{"compound": "KTaO3(11-20)", "space_group": "R-3, No. 148", "system": "film thickness 10.9 Å", "expt.": "bulk KTaO3 (Pm-3m): smallest direct gap = 4.15 eV (295 K, spectroscopic ellipsometry)", "method": "rev-vdW-DF2", "computed min. direct gap [eV]": 4.387}
{"compound": "In6HgTe4", "space_group": "P-1", "method": "MACE-MPA-0 (machine-learned potential)", "Voigt–Reuss–Hill shear modulus [GPa]": 7.63, "VRH Young's modulus [GPa]": 20.72, "Poisson's ratio (Hill)": 0.358, "vL (polycrystal) [km/s]": 2.312, "S-wave velocity of the polycrystalline material [km/s]": 1.088, "Debye temperature (elastic) [K]": 113.9}
{"compound": "1T-ZrTe2", "space_group": "P-3m1, No. 164", "system": "Na on the Zr site (Na_Zr), 1 out of 9", "method": "PET-OMat-S (machine-learned potential)", "remark": "doubtful: it includes the strain energy of another functional's geometry", "substitution energy [eV]": 2.55}
{"compound": "A-type Y2O3", "space_group": "P-3m1, No. 164", "system": "H on the O site (H_O) (6-fold site), 5.56% H substitution", "method": "OFR2", "remark": "doubtful", "net spin magnetisation per cell [μ_B]": 0.001, "largest atomic spin magnetic moment [μ_B]": 0.001}